crystal, space group, system, functional, result, measured
BaN4, Pmmn, -, r2SCAN, largest site-resolved magnetic moment 0.10 μ_B; volume magnetization μ_0M 0.00 T; magnitude of the spin polarization at the Fermi level 0.00 %, -
delafossite CuCoO2, -, gap: HSE06, "r2SCAN+U with the gap of HSE06, with independent particles", thickness needed to block 193 nm light to OD 3 64 nm; n_film(193 nm) 1.71; k_film(193 nm) 1.69, -
Be4Si, I4/m, -, r2SCAN, mean atomic volume 9.5 Å3/atom, -
BiSb3SiTe3, C2/m, -, r2SCAN+rVV10, bulk modulus B_0 23 GPa, -
Pa2CoB10, Pbam, -, r2SCAN, total magnetic moment per atom 0.00 μB/atom, -
LiAl2PS2, I-4m2, temperature: 300, r2SCAN, "c-axis phonon thermal conductivity κ_ph at room temperature (Boltzmann transport equation, r²SCAN meta-GGA) 15.65 W m⁻¹ K⁻¹", -
Na3Bi4O4Cl7, I4/mmm, -, r2SCAN+rVV10, density 5.61 g/cm^3; E_hull (compound itself excluded from the hull) 23 meV/atom; E_coh 3.59 eV per atom, -
ZnThN2, Pnma, -, HSE06, calculated E_gap 2.92 eV, -
hexagonal VSi2, -, -, r2SCAN, mean atomic volume 12.5 Å3/atom, volume 12.82 Å³/atom (diffraction)
B2 WMo, -, -, r2SCAN, √⟨v_F²⟩ 7.96 10⁵ m/s; a-axis plasma frequency 7.28 eV; b-axis plasma frequency 7.28 eV; Drude plasma frequency for E ∥ c 7.28 eV, -
CoNiPt, Cmcm, (130) surface, r2SCAN, E_surf 2.15 J/m^2, -
GeSe, Cmc2_1, -, "HSE06, on the structure from r2SCAN+D4", HSE06 electronic dielectric constant 11.50, -